Calculated properties

[vdW-DF3-opt1] Au2SiS3 (space group Cc, #9): volume = 20.6 Å³ per atom
[GGA-PBEsol] chalcopyrite AgInS2 (space group I-42d, #122): volume = 23.8 Å³ per atom; vs lab value: volume 24.16 Å³/atom (diffraction)
[HISS+SOC] Hf2CoCuGe2 (space group P3m1, #156): volume = 15.5 Å³ per atom
[GGA-PBEsol] Hg2GeSiAs4 (space group I-4, #82), -2% [001] uniaxial strain: volume = 24.3 Å³ per atom
[r2SCAN-L] ordered Hf0.5Ti0.5Al (space group P4/mmm, #123): volume = 17.3 Å³ per atom
[r²SCAN] InGa3PAs3 (space group Pmm2, #25): volume = 23.4 Å³ per atom
[DFT-LDA] Ca5OSe4 (space group I-4m2, #119): volume = 28.2 Å³ per atom
[SevenNet-l3i5 (machine-learned potential)] ringwoodite (Mg2SiO4), under biaxial strain of +2% in the (110) plane: volume = 9.9 Å³ per atom; vs lab value: unstrained Mg2SiO4 (Fd-3m): volume 9.36 Å³/atom (diffraction)
[HSE] CdHg3ZnTe5 (space group R3m, #160): volume = 34.0 Å³ per atom
[GGA-PBEsol] BaSrCdF6 (space group Imm2): volume = 16.0 Å³ per atom
[HISS] ZrTiNbN3 (space group P312, #149): volume = 10.8 Å³ per atom
[PET-OMat-S (machine-learned potential)] Sr3GeO5 (space group P-43m, #215), 5 GPa: volume = 16.2 Å³ per atom
[r2SCAN+rVV10] Nb3Pd (space group Cmmm): volume = 17.2 Å³ per atom
[r2SCAN+D3(BJ)] BaBiPO6 (space group P312): volume = 14.5 Å³ per atom
[GGA-PBEsol] Mg2LaZn2 (space group I4/mmm, #139), under biaxial strain of -3% in the (110) plane: volume = 21.6 Å³ per atom
[r²SCAN] zinc blende Si0.5Ge0.5: volume = 21.3 Å³ per atom
[optPBE-vdW] MgAu2S4 (space group I41/a, #88): volume = 19.9 Å³ per atom
[HSE] LuSc3In4 (space group I4/mmm, #139): volume = 23.0 Å³ per atom
[r2SCAN+SOC] TiZrNb2Si2 (space group I4mm): volume = 17.3 Å³ per atom
[vdW-DF2] BaAl2SnO6 (space group R-3, #148): volume = 15.2 Å³ per atom
[PET-OMAD-S (machine-learned potential)] CaY3Pt4Mg2 (space group C2, #5): volume = 21.1 Å³ per atom
[DFT-LDA] Zr5VN6 (space group P-3m1, #164) (remark: not the ground state; doubtful): volume = 11.1 Å³ per atom
[GGA-PBEsol] C2GeSi7 (space group R3m): volume = 15.9 Å³ per atom
[r2SCAN50] CsAlSeS (space group Ama2, #40), +0.5% [001] uniaxial strain: volume = 36.0 Å³ per atom
[GGA-PBEsol] GaIn2B2As5 (space group Cm, #8): volume = 20.4 Å³ per atom
[r2SCAN+rVV10] ZrMn2O6 (space group P-31m), at 5 GPa (remark: not the ground state): volume = 10.1 Å³ per atom
[PET-MAD-S 1.6 (machine-learned potential)] Zn3CdGa2P2N8 (space group P1): volume = 11.0 Å³ per atom
[HSE] NiCo2Sn2 (space group P-6m2, #187) (remark: not the ground state; doubtful): volume = 16.5 Å³ per atom
[optPBE-vdW] MnIr (space group Pmma, #51): volume = 13.2 Å³ per atom; vs lab value: MnIr (P4/mmm): volume 13.53 Å³/atom (diffraction)
[GGA-PBEsol] In2GaAs2Sb (space group P3m1, #156), -0.8% [0001] uniaxial strain: volume = 28.3 Å³ per atom
[HSE] Y2CoPtC (space group P4/mmm): volume = 17.4 Å³ per atom
[AM05] Ag2SiS3 (space group Cc, #9), -3% [010] uniaxial strain: volume = 20.8 Å³ per atom